Simulation summary

| crystal | space group | system | experiment | theory | V/N [Å³ per atom] |
|---|---|---|---|---|---|
| orthorhombic Sn3HfF10 | Pmmm, #47 | - | - | SevenNet-0 (machine-learned potential) | 13.9 |
| monoclinic ordered Ga0.5Al0.5As | Cm, #8 | ordered variant in Cm | - | PET-MAD-S 1.6+D3(BJ) (machine-learned potential) | 22.5 |
| trigonal ordered HfS1.75Se0.25 | P3m1, #156 | (0001) in-plane biaxial strain of -0.75% | - | MACE-MPA-0+D3(BJ) (machine-learned potential) | 21.6 |
| cubic LiPdAl2 | Fm-3m, #225 | - | volume = 13.81 Å³/atom (diffraction) | DFT-PBEsol | 13.9 |
| hexagonal CoCuAl2 | P-6m2, #187 | - | - | DFT-PBE | 13.0 |
| monoclinic ordered Sn0.25Si0.25Ge0.5 | Cm, #8 | (001) in-plane biaxial strain of -1% | - | PET-OMat-S (machine-learned potential) | 25.3 |
| orthorhombic ordered Hf0.5Ti0.5NbN2 | Pmm2, #25 | - | - | DFT-PBEsol | 10.4 |
| NaCl | - | at 2 GPa | NaCl (Fm-3m) at ambient pressure: volume = 22.19 Å³/atom (diffraction) | SCAN | 20.5 |
| hexagonal TiAl | P-6m2, #187 | at 8 GPa | - | MEAM (force field) | 15.8 |
| monoclinic ordered Ta0.5Nb0.5As0.25P0.75 | C2, #5 | - | - | DFT-r2SCAN | 16.2 |
| rhombohedral PbSnI4 | R-3m, #166 | - | - | DFT (LDA) | 38.7 |
| Nb7Co6 | R-3m | +1.5% biaxial strain in the (0001) plane | - | DFT-PBE | 14.6 |
| rhombohedral GeZnO2 | R-3m, #166 | - | - | DFT-PBE | 11.9 |
| hexagonal NbTa2CN2 | P-6m2, #187 | - | - | DFT-r2SCAN | 11.1 |
| hexagonal Lu3Sc5Te | P-62m, #189 | - | - | PET-OMat-S (machine-learned potential) | 25.9 |
| rhombohedral ordered ZnSe0.25Te0.75 | R3m, #160 | - | - | Stillinger-Weber (force field) | 26.9 |
| orthorhombic BaMgB8 | Pmn21, #31 | - | - | DFT-PBE | 10.8 |
| cubic ordered AlSb0.25P0.75 | P-43m, #215 | - | - | AM05 | 22.5 |
| CuPt-ordered In0.5Ga0.5Sb | R3m, #160 | - | - | PET-OMat-S (machine-learned potential) | 33.3 |
| WZ AlAs | - | - | AlAs (F-43m): volume = 22.67 Å³/atom (diffraction) | r²SCAN+D3(BJ) | 22.6 |
| hexagonal W2MoC3 | P-6m2, #187 | uniaxial strain ∥ [11-20]: +2% | - | DFT-PBE | 10.6 |
| hexagonal ordered MnSe0.5Te0.5 | P-6m2, #187 | - | - | DFT-PBEsol | 19.6 |
| trigonal ordered ZnS0.75Se0.25 | P3m1, #156 | uniaxial strain ∥ [0001]: +2% | - | DFT (LDA) | 19.5 |
| monoclinic CuGaW2O8 | P2, #3 | (001) in-plane biaxial strain of -1.5% | - | DFT-PBE | 10.9 |
| orthorhombic Gd2TlSi3 | Fddd, #70 | - | - | PBE+U | 22.3 |
| rhombohedral ordered K0.5Na0.5O4I | R-3m, #166 | - | - | MACE-MPA-0 (machine-learned potential) | 19.3 |
| trigonal NiZnSn2 | P-3m1, #164 | (0001) in-plane biaxial strain of -1% | - | DFT-PBEsol | 18.4 |
| cubic NiZrF6 | Fm-3m, #225 | - | - | RPBE | 17.1 |
| Sr2InTaO6 | C2/m | +2% biaxial strain in the (100) plane | unstrained Sr2InTaO6 (C2/m): volume = 13.61 Å³/atom (diffraction) | PET-OMat-S+D3(BJ) (machine-learned potential) | 13.9 |
| orthorhombic SnGe2O6 | C222, #21 | - | - | PET-OMat-S (machine-learned potential) | 18.7 |
| rhombohedral ordered Ga0.6Al0.4As0.8Sb0.2 | R3m, #160 | (0001) in-plane biaxial strain of +1.6% | - | GFN1-xTB (tight binding) | 24.5 |
| hexagonal NbCrGe | P-62m, #189 | uniaxial strain ∥ [0001]: +4.5% | - | DFT-PBEsol | 14.5 |